| Compound | Space group | Case | Method | Result | lab value |
|---|---|---|---|---|---|
| TiBe | Pm-3m | - | r²SCAN | ΔH$_f$ -0.16 eV/atom | - |
| CaGa$_2$H$_2$ | P-3m1, trigonal | - | r²SCAN | density 4.23 g/cc; E$_{hull}$ (compound itself excluded from the hull) -30 meV atom⁻¹; atomization energy per atom 2.93 eV/atom; DOS(E$_F$) 0.04 per eV per atom | - |
| Bi$_2$Se$_3$ | C2/m, monoclinic | C at an interstitial site | r²SCAN+rVV10, against HSE06's band edges | donor depth below E$_c$ 0.25 eV; deepest defect level measured from the nearest band edge 0.32 eV | - |
| HfGe2O6 | Pbcn | - | HSEsol | theoretical direct band gap 5.14 eV; theoretical band gap with SOC 5.14 eV; density 8.06 g/cc; E$_{hull}$ (compound itself excluded from the hull) 35 meV atom⁻¹ | - |
| Sc$_3$InS$_6$ | I4$_1$/amd, tetragonal | - | r²SCAN | E$_b$ (hydrogenic donor) 36.5 meV; donor Bohr radius 15.0 Å; ε$_{static}$ (point-charge screening) 13.1 | - |
| Cu2GeTe2Se | Imm2 | neutral Te vacancy, Te-rich | r²SCAN+rVV10 | E$_{form}$ 1.89 eV | - |
| Ca$_3$PbS$_4$ | Pm-3m, cubic | - | r²SCAN+rVV10 | density 3.96 g/cc; E$_{hull}$ (compound itself excluded from the hull) 19 meV atom⁻¹; atomization energy per atom 4.76 eV/atom | - |
| Zr$_{10}$In$_3$Sb$_3$ | P-62m, hexagonal | - | r²SCAN | density 7.42 g/cc; E$_{hull}$ (compound itself excluded from the hull) 4 meV atom⁻¹; atomization energy per atom 5.09 eV/atom; DOS(E$_F$) 0.48 per eV per atom | - |
| KPt$_4$Ga$_4$ | I422, tetragonal | - | r²SCAN | density 10.21 g/cc; E$_{hull}$ (compound itself excluded from the hull) 84 meV atom⁻¹; atomization energy per atom 4.45 eV/atom; DOS(E$_F$) 0.41 per eV per atom | - |
| ordered Ba$_{0.25}$Sr$_{0.75}$TiO$_3$ | Im-3m, cubic | - | HSE06 | theoretical band gap with SOC 3.34 eV | Ba0.25Sr0.75TiO3 (alloy, Pm-3m): band gap 3.4 eV (film, UV-vis spectrophotometry) |
| Y3Si6N11 | P4bm | - | G0W0@r²SCAN (with r²SCAN's spin-orbit coupling added) | theoretical spin-orbit-corrected G0W0 minimum direct gap 4.86 eV; theoretical difference between the direct and fundamental band gaps (G0W0+SOC) 0.05 eV | - |
| Ge$_7$IrTe$_{16}$ | I-4, tetragonal | - | r²SCAN+rVV10 | V/N 32.2 A^3/atom | - |
| CuIr$_2$O$_6$(11-21) | P321, trigonal | - | r²SCAN | surface energy 1.47 J m-2 | - |
| Zr$_{13}$Zn$_2$(-211) | P-1, triclinic | - | r²SCAN | surface energy 1.69 J m-2 | - |
| Sb$_6$O$_8$Se | R-3, rhombohedral | - | HSE06 | V/N 18.4 A^3/atom | - |
| Sc$_2$Rh$_6$P | Fm-3m, cubic | - | GGA-PBEsol | incompressibility 208 GPa | - |